Calculated properties

Crystal	Symmetry	Case	Theory	Remark	Result	measured
TiSnS₄	-	2D sheet, under an in-plane biaxial strain of +3%	PBE	-	ionization potential 6.6 eV	-
SnGe	F-43m	at 4.5 GPa	PET-OMat-S (machine-learned potential)	without LO-TO splitting	highest zone-center phonon frequency 244 cm⁻¹	-
MgCeLuGe₂	Cmmm	-	SevenNet-l3i5 (machine-learned potential)	-	formation energy -0.7 eV per atom	-
Ga₂AlAs₃	I4̄m2	-	PBE0@PBE	-	computed band gap 1.9 eV	-
ordered CdSe₀.₅Te₀.₅	P4̄m2	-	HSEsol	-	computed smallest direct gap 1.240 eV	-
GaSb₃As₄	R3m	-	PBE	-	formation energy 0.0 eV per atom	-
TiSnS₂Se₂	P3m1	under biaxial strain of -2% in the (0001) plane	MACE-MPA-0+D3(BJ) (machine-learned potential)	-	volume 22 Å³ per atom	-
PbSnP₂	R3m	-	PET-MAD-S 1.6+D3(BJ) (machine-learned potential)	-	volume 31 Å³ per atom	-
RuSi	P2₁3	with the lattice vectors of FeSi	r2SCAN	-	computed smallest direct gap 0.333 eV	-
Sr₃ZrTi₂O₉	P3̄m1	-	MACE-MPA-0+D3(BJ) (machine-learned potential)	without LO-TO splitting	highest zone-center phonon frequency 843 cm⁻¹	-
Pb₃SeO₆	Cmcm	with the lattice vectors of Pb₃SO₆	r2SCAN	-	computed smallest direct gap 2.179 eV	-
Sc4InN5	R-3m	-1.6% biaxial strain in the (0001) plane	PBE	-	lattice constant a 3.179 Å; lattice constant c 39.57 Å; density 5.245 g/cm³; mean distance to the nearest neighbour 2.249 Å; shortest distance from In to its first shell of neighbours 2.311 Å; longest distance from In to its first shell of neighbours 2.311 Å	-
MgHf₂O₅	Cmcm	with the lattice vectors of MgTi₂O₅	r2SCAN	-	mean electron effective mass 1.26 electron masses	-
K₃Sb₂Cl₉	P321	under biaxial strain of +3% in the (0001) plane	MACE-MPA-0 (machine-learned potential)	-	energy relative to the unstrained cell 2.645 meV/atom; mean in-plane stress, positive in tension 0.398 GPa	-
InAg7Se4	C2/m	-	PBEsol	-	lowest optical phonon at the zone centre (negative if imaginary) -25.34 cm⁻¹	-
KBa₄Sb₃O	I4/mcm	-	HSEsol	-	computed smallest direct gap 1.649 eV	-
Ba₂TiPbO₆	P4/mmm	external pressure of 10 GPa	revPBE	-	computed smallest direct gap 0.467 eV	-
TiVO₄	Pnc2	under biaxial strain of -1.2% in the (100) plane	PBEsol	-	volume 10 Å³ per atom	-
CuIn2SnO6	P-6m2	at 5 GPa	PBEsol	-	density of states within about 0.2 eV of the Fermi level 0.245 states/eV per atom; spin polarisation near the Fermi level 66.62 %; largest spin moment on one atom 0.537 μB	-
LaLuAl2O6	I-42m	-	SevenNet-0+D3(BJ) (machine-learned potential)	-	formation energy -3.4 eV per atom	-
V₅B₂Si T2 phase	-	-	PBE	-	lattice constant a 5.781 Å; lattice constant c 10.77 Å	a = 5.81, c = 10.79 Å (diffraction)
BaZrO2	R3m	-	SevenNet-0 (machine-learned potential)	-	volume 21 Å³ per atom	-
ordered Si₀.₅Ge₀.₂₅Sn₀.₂₅	Pmma	-	LDA	-	volume 23 Å³ per atom	-
CaMn₂S₃	P3̄m1	-	LDA	-	density of states within about 0.2 eV of the Fermi level 0.629 states/eV per atom; spin polarisation near the Fermi level 36.39 %; largest spin moment on one atom 4.059 μB	-